Calculated properties

1. Ga2AlPAs2 in P3m1, no. 156: DFT (PBEsol) (remark: doubtful: it includes the strain energy of another functional's geometry) formation energy -0.4 eV per atom
2. Cu2Ag5In3 in Pm, no. 6, under biaxial strain of +3% in the (001) plane: DFT (PBE) calculated band gap 0.0 eV
3. L12 PtNi3: LAK volume 13 Å³ per atom
4. VNiAs in F-43m, on the lattice of VNiSb: DFT (PBE) net magnetic moment 0.7 μB per atom
5. WS2, two-dimensional structure: DFT (PBEsol) (remark: without LO-TO splitting) highest zone-center phonon frequency 438 cm⁻¹
6. ordered Mg0.5Zn0.5O in R-3m, no. 166: HSE06@PBE calculated band gap 4.2 eV [expt.: Mg0.5Zn0.5O (alloy, P63mc): band gap 4.5 eV (film)]
7. HfNiSi in F-43m: DFT (PBE) volume 16 Å³ per atom
8. GaAl2N3 in P3m1, no. 156, ordered, space group P3m1, 17% unlike pairs: DFT-LDA density 4.347 g/cm³, mean distance to the nearest neighbour 1.894 Å, lattice constant a 3.115 Å, lattice constant c 15.07 Å
9. ZnSiSb2 in P4/mmm, no. 123: MACE-MPA-0 (machine-learned potential) (remark: doubtful: it relaxed to a cell whose proportions differ from the given one's by over 8%) formation energy 0.4 eV per atom
10. ordered AlP0.25Sb0.75 in Pmm2, no. 25, +2% biaxial (001) strain at constant perpendicular cell length: DFT (PBEsol) calculated band gap 0.6 eV
11. Na3TlF6 in Fm-3m: SCAN volume 16 Å³ per atom
12. Nd8Co4O17 in C2, no. 5: PBE+U lattice constant a 11.15 Å, lattice constant b 10.72 Å, lattice constant c 6.885 Å, β of the conventional cell 114.4 °
13. Pb2TiRuO6 in I4/m, no. 87, +1.6% axial strain in the [001] direction: DFT (PBEsol) density of states within about 0.2 eV of the Fermi level 0.309 states/eV per atom, spin polarisation near the Fermi level -56.54 %, largest spin moment on one atom 1.316 μB, energy relative to the unstrained cell 1.810 meV/atom, uniaxial stress, positive in tension 3.204 GPa
14. BeHg2Mg2Te5 in R3m: PET-OMAD-S (machine-learned potential) formation energy -0.4 eV per atom
15. hexagonal-diamond Ge in P63/mmc, -0.75% biaxial strain in the (0001) plane: SevenNet-l3i5 (machine-learned potential) energy relative to the unstrained cell 0.851 meV/atom, mean in-plane stress, positive in tension -0.759 GPa
16. alpha-Ti in P63/mmc: DFT (PBE) volume 17 Å³ per atom [expt.: volume 17.66 Å³/atom (diffraction)]